{"formula": "CoAuCu₂Sn₄ intermetallic", "sg": "P3m1", "case": "external pressure of 1.5 GPa", "xc": "DFT (PBE)", "volume per atom [Å³ per atom]": 19.3}
{"formula": "Ta₂O₄S", "sg": "C2/m", "case": "external pressure of 1.5 GPa", "xc": "SevenNet-0 (machine-learned potential)", "volume per atom [Å³ per atom]": 21.0}
{"formula": "SnSi₂Ge₃", "sg": "Cc", "case": "(001) plane strained biaxially by +0.75%", "xc": "DFT (PBE)", "volume per atom [Å³ per atom]": 24.5}
{"formula": "MnFe2Co4Ni5", "sg": "Pmmm", "case": "+1.2% uniaxial strain along [001]", "xc": "MEAM (force field)", "volume per atom [Å³ per atom]": 11.3}
{"formula": "cubic germanium selenide", "xc": "PET-MAD-S 1.6 (machine-learned potential)", "volume per atom [Å³ per atom]": 22.4, "experimental value": "GeSe (Pnma): volume = 22.91 Å³/atom (diffraction)"}
{"formula": "CuNi₃In₂ intermetallic", "sg": "P6̄m2", "xc": "DFT (PBEsol)", "volume per atom [Å³ per atom]": 15.4}
{"formula": "SnSiC₂", "sg": "P4̄m2", "case": "-1.6% uniaxial strain parallel to [100]", "xc": "PET-MAD-S 1.6 (machine-learned potential)", "volume per atom [Å³ per atom]": 12.9}
{"formula": "rock salt indium nitride", "sg": "Fm3̄m", "xc": "SevenNet-l3i5 (machine-learned potential)", "volume per atom [Å³ per atom]": 13.1, "experimental value": "InN (P63mc): volume = 15.39 Å³/atom (diffraction)"}